| compound | symmetry | system | method | result | lab value |
|---|---|---|---|---|---|
| Bi4O4Cl3Br | Amm2 | - | PBE+D3(BJ) | lattice parameter along the a axis 3.908 angstrom; b lattice parameter 7.816 angstrom; c-axis lattice parameter 15.12 angstrom; calculated density 7.812 g/cm³; average nearest-neighbor distance ⟨d$_{NN}$⟩ 2.578 angstrom; mean spacing of neighbouring layers 7.558 angstrom | - |
| hafnium silicon selenide (HfSiSe) | P4/nmm, No. 129 | - | PBE | lattice parameter along the a axis 3.551 angstrom; c-axis lattice parameter 9.151 angstrom | a = 3.63, c = 8.32 Å (diffraction) |
| ordered LiInSe$_{0.5}$S$_{1.5}$ | C2, No. 5 | $\mathrm{Sn_{In}}$ defect, 12.5% Sn doping | r²SCAN | lattice parameter along the a axis 12.81 angstrom; b lattice parameter 5.738 angstrom; c-axis lattice parameter 5.818 angstrom; average bond length at the dopant site (4 nearest neighbors) 2.616 angstrom; ΔV/V (per-atom volumes) 0.832 % | - |
| SnPtSe4 | C2/m | - | PBE+D3(BJ) | lattice parameter along the a axis 12.74 angstrom; b lattice parameter 3.810 angstrom; c-axis lattice parameter 6.578 angstrom; calculated density 7.604 g/cm³; average nearest-neighbor distance ⟨d$_{NN}$⟩ 2.563 angstrom; ∠(a, c) of the conventional cell 120.6 deg | - |
| potassium tungstate (K$_{2}$WO$_{4}$) | C2/m, No. 12 | - | r²SCAN | lattice parameter along the a axis 12.40 angstrom; b lattice parameter 6.094 angstrom; c-axis lattice parameter 7.540 angstrom; calculated density 4.220 g/cm³; average nearest-neighbor distance ⟨d$_{NN}$⟩ 2.043 angstrom; ∠(a, c) of the conventional cell 115.7 deg | a = 12.39, b = 6.105, c = 7.56 Å (crystal structure determination, on the paper's own axes), density 4.208 g/cm³ (monoclinic) |
| WMo3Se8 | Pmm2 | - | PBE+D3(BJ) | lattice parameter along the a axis 3.276 angstrom; b lattice parameter 12.72 angstrom; c-axis lattice parameter 5.675 angstrom; calculated density 7.747 g/cm³; average nearest-neighbor distance ⟨d$_{NN}$⟩ 2.527 angstrom; average distance from Mo to its 6 nearest neighbors 2.527 angstrom | - |
| NiSb2 | Pnnm | - | PBE | lattice parameter along the a axis 5.221 angstrom; b lattice parameter 6.369 angstrom; c-axis lattice parameter 3.896 angstrom; calculated density 7.748 g/cm³; average nearest-neighbor distance ⟨d$_{NN}$⟩ 2.557 angstrom; separation of the closest pair of atoms 2.557 angstrom | a = 5.182, b = 6.317, c = 3.84 Å (diffraction, on the paper's own axes), density 8 g/cm³ (nisbite, calculated from X-ray cell) |
| ilmenite zinc metastannate | - | $\mathrm{Al_{Sn}}$ defect, 1 of 8 replaced | PBE | lattice parameter along the a axis 5.334 angstrom; c-axis lattice parameter 14.23 angstrom; average bond length at the dopant site (6 nearest neighbors) 1.958 angstrom; ΔV/V (per-atom volumes) -2.071 % | - |
| Sn2PtS6 | P-3m1 | Cl substituting for S (site 1 of 3), 1 in 24 | PBE+D3(BJ) | lattice parameter along the a axis 3.641 angstrom; c-axis lattice parameter 16.42 angstrom; average bond length at the dopant site (3 nearest neighbors) 2.530 angstrom; ΔV/V (per-atom volumes) 0.497 % | - |
| yttrium monosulfide (YS) | Immm, No. 71 | - | PBEsol | lattice parameter along the a axis 3.856 angstrom; b lattice parameter 3.866 angstrom; c-axis lattice parameter 5.456 angstrom; calculated density 4.941 g/cm³; average nearest-neighbor distance ⟨d$_{NN}$⟩ 2.728 angstrom; average distance from S to its 6 nearest neighbors 2.729 angstrom | YS (Fm-3m): density 4.83 g/cm³ |
| α-cristobalite silica | - | - | r²SCAN | lattice parameter along the a axis 4.991 angstrom; c-axis lattice parameter 6.933 angstrom; calculated density 2.311 g/cm³; average nearest-neighbor distance ⟨d$_{NN}$⟩ 1.612 angstrom; separation of the closest pair of atoms 1.612 angstrom | a = 4.97, c = 6.94 Å (low-cristobalite), density 2.26 g/cm³ (cristobalite, X-ray density, phase in fly ash sintered at 1200 C, X-ray diffraction) |
| KMgP | Cmme, No. 67 | with -4.5% equibiaxial strain parallel to (110) in the ordered crystal's frame | PBEsol | lattice parameter along the a axis 5.970 angstrom; b lattice parameter 6.385 angstrom; c-axis lattice parameter 7.185 angstrom | - |